Calculated properties

With PBEsol, we obtain for rock salt PbSe a theoretical band gap of 0.35 eV. In experiments on it, the band gap is 0.27 eV (cubic, 300 K).

With rSCAN, we obtain for C3 Si2 Sn1 (space group Imm2) a hole effective mass (harmonic mean over directions) of 0.574 m0.

With r2SCAN, we obtain for an Ag3 Cd1(0001) slab (space group P63/mmc) (4.8 Å film) a work function φ of 4.38 eV.

Calculations on a neutral hafnium vacancy defect (6-fold site) in Hf2 S2 Se1 Te1 (space group P3m1) (24-atom cell) with r2SCAN (remark: doubtful: the cell, or its vacuum, may be too small for this result) yield a density of states N(E) averaged over approximately EF ± 0.4 eV of 0.166 states/eV per atom.

Calculations on a N5 Ti4 Zr1(0 0 1) slab (space group Immm) (7.6 Å film) with r2SCAN (remark: doubtful: it includes the strain energy of another functional's geometry) yield a surface energy per unit area of 2.90 J/m^2.

Calculations on a Ge2 Ni1 Ru1(1 0 0) slab (space group Pmn21) (9.4 Å film) with PBE yield a work function φ of 4.56 eV.

With r2SCAN+D4, we obtain for a two-dimensional (2D) nanosheet of Bi1 Sb1 Te3 (space group R3m) (1 layer) a theoretical band gap of 1.02 eV.

With LDA, we obtain for a zinc blende GaP(1 1 0) slab (3.9 Å film) a valence band maximum below the vacuum level of 5.78 eV. In the lab, it shows an ionisation energy of 6.01 eV ((110) face).

With PBE, we obtain for theta-Al2Cu (space group I4/mcm) a density of states N(E) averaged over approximately EF ± 0.4 eV of 0.350 states/eV per atom.

With WC, we obtain for Mo1 P1 (space group P-6m2) a density of states N(E) averaged over approximately EF ± 0.2 eV of 0.377 states/eV per atom and an average electron speed at the Fermi level of 6.404 10⁵ m/s.

Calculations on an aluminum-for-silicon substitution (next to 2 Ge, 1 Ir and 5 Ni) in Ge1 Ir1 Ni3 Si3 (space group Pm) (1 in 12) with r2SCAN (remark: doubtful: it includes the strain energy of another functional's geometry) yield a ΔE_sub of -0.14 eV.

With HSE06@PBE, we obtain for a Cd3 S1 Te2(1 0 0) slab (space group I-4m2) (6.8 Å film) an EA of 3.90 eV.

With HSE06, we obtain for Cd1 Cl2 (space group R-3m) a theoretical smallest direct gap of 5.088 eV. As measured, it has a band gap of 6.4 eV (single crystal, near-normal-incidence reflectance).

Calculations on a Fe1 Pd1(11-20) slab (space group R-3m) (5.4 Å film) with PBEsol yield a surface energy per unit area of 2.02 J/m^2.

With r2SCAN, we obtain for neutral antisite rhenium on the hafnium sublattice in Hf1 Re2 (space group P63/mmc) (36-atom cell) a density of states N(E) averaged over approximately EF ± 0.4 eV of 0.781 states/eV per atom.

With PBEsol, we obtain for a zinc blende SiSn(1 1 0) slab (8.6 Å film, hydrogen-capped) (remark: doubtful: it includes the strain energy of another functional's geometry) a surface energy referenced to the bulk and molecular H2 of 0.299 J/m^2.